Computed values

| Compound | Symmetry | Case | Functional | Remark | Result | lab value |
|---|---|---|---|---|---|---|
| cubic Ag3PO4 | - | start: HSE06 | GW (G0W0@HSE06) | - | computed band gap 2.73 eV | - |
| AsIO5 | Cc | Cr-for-As substitution (CrAs) | the study of a defect (r2SCAN, against HSE06's band edges) | - | defect's formation energy in mid-gap, under the growth that favours it 0.37 eV | - |
| HfMoSb4 | Cm | - | r2SCANh | - | energy of formation -0.27 eV/atom | - |
| Mn5Co6Ge | P-3m1 | - | r2SCAN meta-GGA | - | bulk modulus 208 GPa | - |
| Ti4RuAg | P4/mmm | - | r2SCAN meta-GGA | - | elongation of the equilibrium shape 1; flatness of the equilibrium shape 1.44; share of the equilibrium shape on its main form of face 29.9 %; mean surface energy of the equilibrium shape 1.97 J/m²; formation energy of a 5 nm particle -0.035 eV per atom; sphericity of the equilibrium shape 0.92 | - |
| Ca3Ga2S6 | R-3m | - | r2SCAN+rVV10 | - | density 3.02 g/cm³; energy above competing phases 83 meV/atom; cohesive energy 4.50 eV/atom | - |
| MgPd2Au | Fm-3m | - | r2SCAN meta-GGA | - | energy of formation -0.50 eV/atom | - |
| CuAsO4 | C2/c | - | r2SCAN meta-GGA | - | bulk modulus 34 GPa | - |
| (110)-oriented Zr3Ni3N surface | Fd-3m | treated as non-magnetic | r2SCAN meta-GGA | - | surface energy 2.12 J/m2 | - |
| La27Pt17Sn | P1 | - | r2SCAN meta-GGA | - | density 9.36 g/cm³; energy above competing phases 28 meV/atom; cohesive energy 5.60 eV/atom; states at Fermi level 0.95 per eV per atom | - |
| PdSe2O5 | C2/c | - | r2SCAN+rVV10 | - | density 4.98 g/cm³; energy above competing phases -9 meV/atom; cohesive energy 3.74 eV/atom | - |
| BaMnAsF | P4/nmm | - | r2SCAN+rVV10 | - | shear modulus 34 GPa; Young's modulus 84 GPa | - |
| (100)-oriented Co8N surface | Fm-3m | - | r2SCAN meta-GGA | - | surface energy 2.08 J/m2 | - |
| BaZnO2 | P3121 | - | a search for surface states (r2SCAN) | may differ on a face or cut of like energy | computed reach of empty surface states into the gap 0.00 eV; computed reach of filled surface states into the gap 0.55 eV; computed part of the gap that surface states fill 0.55 eV | - |
| Gd2W4O15 | P21/c | - | r2SCAN+U | - | computed least direct gap 4.52 eV | - |
| L21 Ni2NbGa | - | - | r2SCAN+rVV10 | - | energy of formation -0.37 eV/atom | - |
| (10-14)-oriented Cu3MgFe2O8 surface | R-3m | - | r2SCAN+U+rVV10 | - | surface energy 1.65 J/m2 | - |
| (115)-oriented Ca5Rh14B10 surface | Fmmm | - | the study of adsorption in HSE06 (starting from r2SCAN's structures) | - | adsorption energy of CO by HSE06 -1.979 eV | - |
| Hf2Ag | I4/mcm | (312) surface | r2SCAN+rVV10 | - | surface energy 1.86 J/m2 | - |
| (101)-oriented Ca2SnO4 surface | Pbam | - | r2SCAN meta-GGA | - | surface energy 1.17 J/m2 | - |
| MgCd3O4 | Pm-3m | - | HSE06 hybrid DFT | - | volume 12.3 Å³/atom | - |
| (001)-oriented Ba2Ta5O9 surface | P4/mmm | - | r2SCAN meta-GGA | on the Ba side of (001), C next to Ba and Ta, H to Ta | energy of CH4's fragments side by side in r2SCAN -1.72 eV | - |
| (001)-oriented Ta2Nb surface | Fmmm | - | r2SCAN meta-GGA | - | surface energy 2.36 J/m2 | - |
| ZnAlAsSe | Pmn21 | - | HSE06 with spin-orbit coupling where it matters, averaged at 300 K, over all directions | - | mean hole mass in HSE06 0.48 mₑ | - |
| (100)-oriented Ta3Nb2Ge4 surface | P21/c | - | r2SCAN meta-GGA | - | surface energy 1.51 J/m2 | - |
| MnZn2Ga | P4/mmm | - | r2SCAN meta-GGA | - | shear modulus 56 GPa; Young's modulus 138 GPa | - |
| CeIrZn2 | Cmcm | - | r2SCAN meta-GGA | - | density 10.36 g/cm³; energy above competing phases 0 meV/atom; cohesive energy 4.09 eV/atom; states at Fermi level 0.57 per eV per atom | - |
| wadeite (K2ZrSi3O9) | - | - | HSE06 hybrid DFT | - | volume 14.3 Å³/atom | volume 14.14 Å³/atom (diffraction) |
| (110)-oriented BaSrTi2O6 surface | I4mm | - | r2SCAN meta-GGA | - | adsorption energy of H on an anion 0.00 eV | - |
| Mo5B3 | I4/mcm | - | r2SCAN meta-GGA | - | energy of formation -0.37 eV/atom | - |
| Mg2MnGa3 | Cmcm | neutral missing Mn atom (VMn) | r2SCAN meta-GGA | - | change of the net moment by a vacancy 2.37 μB | - |
| Sr32NbV7N32 | P1 | - | HSE06 hybrid DFT | - | computed band gap 0.58 eV | - |